Simulation summary

| crystal | symmetry | case | functional | remark | result | measured |
|---|---|---|---|---|---|---|
| Y₈As₃Te₄Se | R3̄m | neutral Seᵢ, simulation box of 32 atoms | GGA-PBEsol | - | DOS within ~0.4 eV of E_F 0.355 states/eV per atom | - |
| 1T-HfTe2 | P-3m1 | Ta substituting for Hf, 1 in 9 | rVV10 | - | DOS within ~0.4 eV of E_F 0.346 states/eV per atom | - |
| In₂Rh₃S₂ | R3̄m | - | MS2 | - | DOS within ~0.4 eV of E_F 0.404 states/eV per atom | - |
| PtScMg | Pnma | - | DFT-LDA | - | DOS within ~0.4 eV of E_F 0.655 states/eV per atom | - |
| Ta₂PtTe₅Se | Cm | - | r²SCAN+rVV10 | - | DOS within ~0.4 eV of E_F 0.212 states/eV per atom; mixing energy relative to PtTa₂Se₆ and PtTa₂Te₆ in the C2/m structure 7.647 meV atom⁻¹ | - |
| PbFeO₃ | R3̄ | - | r²SCAN+rVV10 | - | DOS within ~0.4 eV of E_F 0.290 states/eV per atom; spin polarisation near the Fermi level 85.78 %; highest spin magnetic moment among all atomic sites 3.401 μ_B | PbFeO3 (charge-ordered orthorhombic perovskite superstructure, Cmcm): ordered moment 3.8 μB (for Fe, 2 K, neutron powder diffraction) |
| Sc₅S₇ | C2/m | neutral V_{Sc} (site 1 of 3), simulation box of 36 atoms | MGGAC | - | DOS within ~0.4 eV of E_F 0.005 states/eV per atom | - |
| NbSn₃TiS₁₀ | P3m1 | - | r²SCAN+D3(BJ) | - | DOS within ~0.4 eV of E_F 0.222 states/eV per atom | - |
| Mn₂B | I4/mcm | Fe_{Mn}, site fraction 1/16 | OFR2 | doubtful | DOS within ~0.4 eV of E_F 0.714 states/eV per atom; spin polarisation near the Fermi level -5.90 %; total spin magnetic moment of the cell 0.377 μ_B; highest spin magnetic moment among all atomic sites 1.723 μ_B | - |
| delta-Al₃Ni₂ | P3̄m1 | - | rMS-RPBEl | - | DOS within ~0.4 eV of E_F 0.283 states/eV per atom | - |
| Ni₂Co₂Hf₃Si₅ | Pmm2 | neutral V_{Hf} (site 2 of 2), simulation box of 24 atoms | r²SCAN+rVV10 | - | DOS within ~0.4 eV of E_F 0.439 states/eV per atom; spin polarisation near the Fermi level 2.04 %; total spin magnetic moment of the cell 2.749 μ_B; highest spin magnetic moment among all atomic sites 1.589 μ_B | - |
| Sr6Au9Ag3Al10Cd2 | P1 | middle pair | HISS | - | DOS within ~0.4 eV of E_F 0.388 states/eV per atom | - |
| IrNi2InB | P2/m | P substituting for B, 1 in 6 | HSE | - | DOS within ~0.4 eV of E_F 0.287 states/eV per atom | - |
| Sc6Ag5Bi | Immm | neutral Sc vacancy (next to 7 Ag, 1 Bi and 6 Sc), 24-atom cell | r²SCAN | - | DOS within ~0.4 eV of E_F 0.791 states/eV per atom | - |
| TiGa2Al3 | P-4m2 | - | optPBE-vdW | - | DOS within ~0.4 eV of E_F 0.462 states/eV per atom | - |
| Ba6PtAu2Zn | R3 | neutral Ba vacancy (site 1 of 2), 30-atom cell | vdW-DF2 | - | DOS within ~0.4 eV of E_F 0.790 states/eV per atom | - |